Calculated properties

- monoclinic NaMoO3F (space group C2/m): HSE06 hybrid DFT total (electronic + ionic) dielectric constant 12
- hexagonal Li2CuSi (space group P63/mmc): DFT (PBE) magnetic moment 0.0 Bohr magnetons per atom
- trigonal Na24BeTe7F12 (space group P3m1): r2SCAN meta-GGA magnetic moment 0.0 Bohr magnetons per atom
- hexagonal BaHSeI (space group P63mc): r2SCAN+rVV10 mean atomic volume 35 Å³ per atom
- cubic CaPd3 (space group Pm-3m): r2SCAN meta-GGA magnetic moment 0.0 Bohr magnetons per atom
- cubic ZrWTc2 (space group Fm-3m): r2SCAN meta-GGA mean atomic volume 16 Å³ per atom
- tetragonal ScVIr5P2 (space group P4/mmm): DFT (PBEsol) (remark: the magnetic order is undecided) largest atom-resolved magnetic moment 0.30 μ_B, saturation magnetic polarisation J_s 0.02 T, unsigned degree of spin polarisation at E_F 26 %, energy gain of the FM state over the most stable alternative spin configuration 0.0 meV per magnetic atom
- PtZrSe4 (space group P-3m1), temperature: 300: Boltzmann equation in PET-MAD, on a structure that the potential relaxed and DFT didn't relative coherence contribution to the lattice thermal conductivity at 300 K (BTE, machine-learned potential) 0.0 %, four-phonon scattering fraction for heat-carrying phonons at 300 K (BTE, MLIP) 6 %, phonon mean free path at 50% cumulative lattice thermal conductivity at 300 K (BTE, machine-learning potential) 80.3 nm
- orthorhombic RbHgAs (space group Cmcm): r2SCAN meta-GGA mass density 5.59 g/cm3, formation energy with respect to competing phases 36 meV/atom, cohesive energy 1.78 eV per atom
- monoclinic dipotassium disilicate (K2Si2O5) (space group Cc): HSE06 hybrid DFT calculated energy gap 6.2 eV
- orthorhombic titania (TiO2) (space group Pmmn): r2SCAN+D4 mean atomic volume 11 Å³ per atom [experimental value: TiO2 (P42/mnm): volume = 10.39 Å³/atom (300 K, diffraction)]
- orthorhombic Li11Hf10O12N9 (space group Immm): a calculation of effective masses (r2SCAN on HSE06's structure, without spin-orbit coupling) splitting between the spin-up and spin-down valence band maxima 0.00 eV, larger of mean m_e* and mean m_h* at the r²SCAN level 0.56 m₀